Simulation summary

PET-OMAD-S (machine-learned potential) run on rhombohedral Ag-Ni-In compound AgNi8In3 [#160], under an applied pressure of 7.5 GPa finished: V/N = 13 Å³ per atom
r²SCAN run on tetragonal Sr-Co-Cu-Ga compound SrCoCuGa2 [#123] finished: DOS within ~0.2 eV of EF = 0.342 states/eV per atom
r²SCAN run on tetragonal K2MgCl2Br2 [#139] finished: electron effective mass m* = 0.38 mₑ
r²SCAN run on orthorhombic Lu3NbO7 (lutetium niobium oxide) [#63] finished: computed energy band gap = 3.1 eV; vs measured: Lu3NbO7 (alloy, Fm-3m): band gap = 3.8 eV (absorption edge in optical transmission)
r2SCAN+D4 run on C4H7BrINTe2 [Cc], at 3 GPa finished: electron effective mass m* = 1.67 mₑ
SevenNet-0 (machine-learned potential) run on tetragonal Rh-Ag-Cu compound Rh3Ag2Cu2 [#107] finished: E_form = 0.1 eV atom⁻¹
HSE run on Cs2PdF6 [Fm-3m] finished: computed minimum direct energy gap = 4.491 eV
MACE-MPA-0 (machine-learned potential) run on tetragonal V-Ta compound V2Ta5 [#139] finished: lowest q = 0 optical phonon frequency ν_opt (minus sign if imaginary) = 35.24 cm^-1
HSE12 run on cubic antiperovskite Na3SeH finished: computed energy band gap = 4.2 eV
PBEsol+DMFT run on Fe2Ni9Si [P4/mmm] finished: maximum long-time d-shell magnetic moment in the paramagnetic phase = 2.566 Bohr magnetons, max. instantaneous d moment = 2.778 Bohr magnetons
GGA-PBEsol run on monoclinic MnTa2Se4 (manganese tantalum selenide) [#12] finished: DOS within ~0.2 eV of EF = 0.465 states/eV per atom, spin polarisation near the Fermi level = 5.38 %, highest spin moment of any atom = 3.912 Bohr magnetons
GGA-PBEsol run on PdPbF6 [R-3m] finished: E_form = -1.7 eV atom⁻¹